Formula	Space group	Case	Method	Volume [Å³/atom]	observed
rhombohedral CuCo3	R-3m	-	GGA-PBE	11	-
cubic Eu3FeO	Pm-3m	-1% (110) biaxial strain	PET-OMat-S (machine-learned potential)	25	-
PtPdGeSi	Pm	-2% uniaxial strain along [100]	GGA-PBEsol	15	-
Ta3Si5	P4/mmm	at 15 GPa	PET-OMat-S (machine-learned potential)	14	-
cubic BN	F-43m	-1% (001) biaxial strain	r²SCAN	6	unstrained BN (F-43m): volume = 5.91 Å³/atom (diffraction)
rhombohedral Mg2CdZn3O6	R3	-	PET-OMat-S (machine-learned potential)	13	-
monoclinic ordered HfW0.5Mo0.5N2	C2/m	ε_[010] = -1.2%, uniaxial	PET-OMat-S (machine-learned potential)	11	-
trigonal ordered Hg0.5Zn0.5Te	P3m1	-	GGA-PBEsol	32	-
tetragonal CuSnO2	P4mm	ε_[100] = +1.5%, uniaxial	PBE+D3(BJ)	15	-
trigonal LiInS2	P3m1	-	GGA-PBEsol	22	LiInS2 (Pna21): volume = 22.43 Å³/atom (diffraction)
orthorhombic In3P2As	C2221	-	GFN1-xTB (tight binding)	27	-
tetragonal ordered Cd0.5Zn0.5Se	P-4m2	-	GGA-PBE	27	-
hexagonal WMo6C7	P-6m2	P = 2 GPa	GGA-PBE	10	-
monoclinic TiPt3Si4	Pm	-1.5% (001) biaxial strain	PET-MAD-S 1.6 (machine-learned potential)	15	-
tetragonal Sc5In2N7	I4/mmm	-1% (110) biaxial strain	MACE-MPA-0 (machine-learned potential)	12	-
orthorhombic PbAs2S4	Pnma	P = 6 GPa	PET-MAD-S 1.6 (machine-learned potential)	20	PbAs2S4 (Pnma) at ambient pressure: volume = 23.16 Å³/atom (diffraction)